DFT results

Compound	Symmetry	System	Method	Result	observed
Nb3Au	Pm-3n	-	DFT (r2SCAN)	cell volume per atom 17.8 A^3/atom	volume = 17.73 Å³/atom (diffraction)
Li₂C₂O₄	P2₁/c, #14	gap: HSE06, wavelength: 589, thickness: 500	an independent-particle absorption spectrum (r2SCAN, shifted to HSE06's gap)	theoretical blueshift of the optical absorption onset from the electronic band gap 0.20 eV; 589 nm refractive index 1.66; Δn(589 nm) 0.227	-
SrBi₂O₄	C2/m, #12	-	hybrid DFT (HSE06)	cell volume per atom 20.2 A^3/atom	-
Tm15H4O15F11	P3m1	-	DFT (r2SCAN)	modulus of elasticity in shear 65 GPa; elastic modulus (E) 166 GPa	-
PaNbO₅	Pbcm, #57	element: O	r2SCAN, harmonic	minimum optical phonon frequency at q = 0 (r2SCAN, imaginary given as negative) 49 1/cm; largest vibrational wavenumber at the Brillouin-zone centre (r2SCAN, LO shift omitted) 849 1/cm; ω_min at cell-doubling q-points (r2SCAN, negative if imaginary) 29 1/cm; softest unstable phonon frequency calculated with the r2SCAN functional (negative, or 0 if there is none) 0 1/cm; highest lattice vibrational frequency from the r2SCAN meta-GGA 961 1/cm; r²SCAN mean phonon frequency 338 1/cm	-
NaPd3Hg5	P6/mmm	-	DFT (r2SCAN)	ΔEf -0.22 eV/atom	-
CuTcO₄	Cmcm, #63	-	r2SCAN+U	density 4.65 g/cc; formation energy with respect to competing phases -14 meV atom⁻¹	-
NiPdO₃	C2/m, #12	-	r2SCAN+U	modulus of elasticity in shear 61 GPa; elastic modulus (E) 155 GPa	-
Ba3Nb5O14N	Cm	-	r2SCANh	theoretical minimum direct band gap 1.63 eV; density 5.74 g/cc	-
Ca₂YCu₂Si₂S	P2₁/m, #11	-	DFT (r2SCAN)	cell volume per atom 20.4 A^3/atom	-
Li₂Ca₃Ge₂Te₄Se₂	R-3m, #166	-	r2SCAN+rVV10	lowest optical phonon frequency ω_opt(Γ) 32 1/cm; highest zone-centre phonon wavenumber with the longitudinal-optical (LO) correction 350 1/cm; average frequency ω_avg of the polar lattice vibrations 62 1/cm	-
TiAgAu₃	Cm, #8	-	DFT-LDA	magnetic moment 0.00 Bohr magnetons per atom	-
TbScSe₂	C2/m, #12	-	DFT (r2SCAN)	logarithmic moment ω_log of the Eliashberg spectral function at the r2SCAN level 9.4 meV; clean-limit London penetration depth 52 nm; coherence length ξ of the defect-free superconductor calculated with the r2SCAN functional 50 nm; relative spread of the superconducting gap Δk across the Fermi surface in r2SCAN 62 %; twice the first moment of the Eliashberg function α²F(ω) in r2SCAN 162 meV²	-
TlLaIn₄I₄Br₄	I-4, #82	-	DFT (r2SCAN)	cell volume per atom 37.2 A^3/atom	-
SrGeN2	P21/c	-	hybrid DFT (HSE06)	ΔEf -0.56 eV/atom	-
W3O5(PO4)2	P21/c	-	r2SCAN+rVV10, from the Fermi surface	average plasma frequency 2.72 eV	-
MgNi4As2	P42/mnm	-	DFT (r2SCAN)	ΔEf -0.32 eV/atom	-
PdAg3H	P4/mmm	-	G0W0@r2SCAN	hot-electron lifetime at 2 eV (G0W0) 11.7 fs; electron inelastic mean free path λ at 2 eV in the G0W0 approximation 12.8 nm; electron inelastic mean free path λ at 5 eV in the G0W0 approximation 2.5 nm; inelastic lifetime τ of 2 eV holes in the G0W0 approximation 23.6 fs; inelastic scattering length of holes at 2 eV in the G0W0 approximation 5.0 nm	-
SrPdO₃	Pnma, #62	-	r2SCAN+rVV10, without spin-orbit coupling, at 300 K	electron density-of-states effective mass 8.32 m_e; density of states effective mass of holes mdh 6.91 m_e	-
Cu₃Ge₁₈O₃₂	Pm, #6	-	DFT (r2SCAN)	density 6.30 g/cc; formation energy with respect to competing phases 46 meV atom⁻¹; cohesive energy 4.85 eV/atom; total DOS at the Fermi energy 0.04 per eV per atom	-
Ni3GaH	Pm-3m	-	DFT (r2SCAN)	ΔEf -0.29 eV/atom	-
Rb₂BaGeTe₄	P2₁2₁2, #18	-	hybrid DFT (HSE06)	theoretical band gap 1.47 eV	-
YTiTaO₆	P2₁/c, #14	-	r2SCANh	theoretical minimum direct band gap 4.88 eV; theoretical band gap in the presence of spin-orbit coupling 4.88 eV; density 6.54 g/cc; formation energy with respect to competing phases -3 meV atom⁻¹	-
RuW₂Te₄	P-1, #2	-	r2SCAN+rVV10	incompressibility 49 GPa	-
Sc₃TiB₈	P6/mmm, #191	-	DFT (r2SCAN)	modulus of elasticity in shear 219 GPa; elastic modulus (E) 488 GPa	-
Ba₄SrCo₂N₄	P4/ncc, #130	temperature: 300	Boltzmann equation in PET-OMat, on a structure that the potential relaxed and DFT didn't	fractional contribution of the wave-like channel to κph at T = 300 K from the BTE using a machine-learning potential (MLP) 27.30 %; relative contribution of four-phonon processes to the scattering of heat-carrying modes at 300 K, from the Boltzmann transport equation with a machine-learned potential 10.9 %; cutoff MFP giving half of the total lattice thermal conductivity at 300 K by the BTE with a machine-learned force field 15.7 nm; a-axis lattice thermal conductivity at 300 K (BTE, machine-learned potential) 1.00 W/m-K; MLIP-based phonon thermal conductivity in the b direction at 300 K from Boltzmann transport theory 1.00 W/m-K; lattice thermal conductivity κL in the c direction at 300 K from the phonon BTE with a machine learning interatomic potential 1.09 W/m-K	-
Sc₂H₂S	P6₃/mmc, #194	(10-12) surface plane	DFT (r2SCAN)	surface energy 1.37 J m-2	-
ZnSnF₆	R-3, #148	-	DFT (r2SCAN)	r2SCAN-calculated ε_inf 2.25	-
normal spinel Mg₂TiO₄	-	-	r2SCAN+U	incompressibility 166 GPa	bulk modulus = 152 GPa (cubic inverse spinel, ultrasonic measurements)
La₂W₃O₁₂	P-42₁m, #113	gap: HSE06, wavelength: 589, thickness: 500	r2SCAN with independent particles and HSE06's gap, at 589 nm	index of refraction at λ = 589 nm (if hν is below the direct bandgap) 1.82; optical birefringence at λ = 589 nm (provided ħω is below the direct bandgap) 0.024	-
RuSi₃B₄C₃	P3m1, #156	(10-10) surface plane	DFT (r2SCAN)	surface energy 2.42 J m-2	-
Ba₃V₂Se₈	I-43d, #220	temperature: 300	DFT (r2SCAN)	κL along c at 300 K (r2SCAN-BTE) 0.36 W/m-K	-